We ran PBE on D03 triiron silicide and found that its mean density of states in a window of roughly ±0.2 eV centred on EF is 0.700 states/eV per atom, its mean carrier speed at the Fermi energy is 2.833 10⁵ m/s, its spin polarization P close to the Fermi level is -20.57 % and its highest spin moment of any atom is 2.582 μB. Experimentally, it has an ordered moment of 1.2 μB (for Fe).